Calculated properties

With mBEEF, we obtain for Mn2Rh5Cu (I4/mmm) (remark: not the ground state) a net magnetic moment μ of 0.11 μB/atom.

With DFT (PBEsol), we obtain for Ba3FeTa2O9 (P-3m1) (under biaxial strain of +1.5% in the (0001) plane) a net magnetic moment μ of 0.27 μB/atom.

In experiments on LaFeO3 (orthorhombic perovskite, Pnma), the saturation moment per atom is 0.0088 μB (single crystal, in a saturating field, weak ferromagnetic moment of canted antiferromagnet). With PBEsol+U, we obtain for LaFeO3 (Imma) a net magnetic moment μ of 0.00 μB/atom.

Calculations on NpSi3 (P4/mmm) with DFT (PBEsol) yield a net magnetic moment μ of 0.00 μB/atom.

When URhGa (P-62m) is measured, the saturation moment per atom is 0.39 μB (1.8 K, spontaneous magnetisation along c). Calculations on URhGa (P-62m) with DFT (PBEsol) yield a net magnetic moment μ of 0.58 μB/atom.

With DFT (r2SCAN), we obtain for Ti2Cu3 (I4/mmm) (under biaxial strain of +1% in the (001) plane) a net magnetic moment μ of 0.27 μB/atom.

Calculations on Sr2Mn3Bi2O2 (I4/mmm) (ferromagnetic) with DFT (PBEsol) yield a net magnetic moment μ of 0.96 μB/atom.

Calculations on Rb2CuCrCl6 (P-3m1) (spins up-up-down) with DFT (PBEsol) yield a net magnetic moment μ of 0.10 μB/atom.

Calculations on V4ZrS10 (P-3m1) (under biaxial strain of -3% in the (0001) plane) with r2SCAN+rVV10 yield a net magnetic moment μ of 0.26 μB/atom.

Calculations on CoNi4Fe3 (I4/mmm) (cell parameters taken from CoPt4Fe3) with hybrid DFT (HSE06) (remark: doubtful: the cells may be in different spin or electronic states, so their differences needn't come from the stated change) yield a net magnetic moment μ of 1.64 μB/atom.

With DFT (PBEsol), we obtain for WV2O6 (P42/mnm) (under uniaxial strain of +1.5% in the [100] direction) a net magnetic moment μ of 0.38 μB/atom.

Calculations on TiMoHfO9 (P4mm) with hybrid DFT (HSE06) (remark: doubtful: it relaxed to a cell whose proportions differ from the given one's by over 8%) yield a net magnetic moment μ of 0.33 μB/atom.

With DFT-LDA, we obtain for IrCo2Cu2Al (Imm2) a net magnetic moment μ of 0.36 μB/atom.

With HSEsol, we obtain for Ni2Fe2Co2Pd (Cm) (R3m atomic arrangement with 25% mixed pairs) (remark: doubtful: the cells may be in different spin or electronic states, so their differences needn't come from the stated change) a net magnetic moment μ of 1.72 μB/atom.

Calculations on Hf4MnFe3 (P4/mmm) (at 8 GPa) with optPBE-vdW yield a net magnetic moment μ of 0.00 μB/atom.

Calculations on MgLa2CrO6 (R-3) (under biaxial strain of -0.8% in the (0001) plane) with DFT (r2SCAN) yield a net magnetic moment μ of 0.20 μB/atom.

In the lab, VPt3 (Cu3Au type, Pm-3m) shows a saturation moment per atom of 0.0253 μB (atomically ordered). Calculations on VPt3 (P63/mmc) with r2SCAN+SOC yield a net magnetic moment μ of 0.27 μB/atom.

Calculations on Mn2GeSn (P4/mmm) (cell parameters taken from Mn2GeAl) with DFT (PBEsol) yield a net magnetic moment μ of 0.36 μB/atom.

With DFT (r2SCAN), we obtain for LaCrSe3 (R-3) a net magnetic moment μ of 0.00 μB/atom.

With vdW-DF, we obtain for NbReS3Se (P3m1) a net magnetic moment μ of 0.12 μB/atom.

Calculations on Cr4Al11 (P-1) (at 4 GPa) with DFT (PBEsol) (remark: doubtful: the cells may differ in a second way, such as a distortion that only some of them made, so their differences needn't come from the stated change) yield a net magnetic moment μ of 0.00 μB/atom.

Calculations on CaMnWO6 (P312) with PBEsol+SOC yield a net magnetic moment μ of 0.33 μB/atom.

With DFT (PBEsol), we obtain for Hf2MoCo6Al3 (P4/mmm) (+1.2% biaxial strain in the (001) plane) a net magnetic moment μ of 0.36 μB/atom.

With DFT-LDA, we obtain for MoMnSe4 (C2/m) (cell parameters taken from CrMnSe4) a net magnetic moment μ of 0.46 μB/atom.

Experimentally, EuNiGe3 (I4mm) has a saturation moment per atom of 1.4 μB (BaNiSn3-type tetragonal, single crystal, in a saturating field, 1.8 K, single-crystal magnetisation). Calculations on EuNiGe3 (I4mm) with BEEF-vdW yield a net magnetic moment μ of 1.35 μB/atom.

Calculations on RbCaVI2Cl4 (C2) (AFM stacking of FM (010) layers) with WC yield a net magnetic moment μ of 0.00 μB/atom.

Calculations on Na2OsCl6 (R-3) with DFT (PBEsol) yield a net magnetic moment μ of 0.22 μB/atom.

With DFT (PBEsol), we obtain for SrMnRhAs2 (F222) a net magnetic moment μ of 0.00 μB/atom.

Calculations on Sc3CoRh2Pt6 (C2/m) (under biaxial strain of -1.2% in the (001) plane) with DFT (r2SCAN) yield a net magnetic moment μ of 0.23 μB/atom.

Calculations on Ba2MnPtN (P4/mmm) (at 4 gigapascals) with DFT (PBEsol) yield a net magnetic moment μ of 0.00 μB/atom.

Calculations on Co5In2Ni (R3m) ((10-10) in-plane biaxial strain of +2%, no out-of-plane cell relaxation) with DFT (r2SCAN) yield a net magnetic moment μ of 1.24 μB/atom.

With DFT (r2SCAN), we obtain for MnFe8Pt2Pd (Amm2) (applied [001]–[010] shear of +4.5%) (remark: not the ground state) a net magnetic moment μ of 2.38 μB/atom.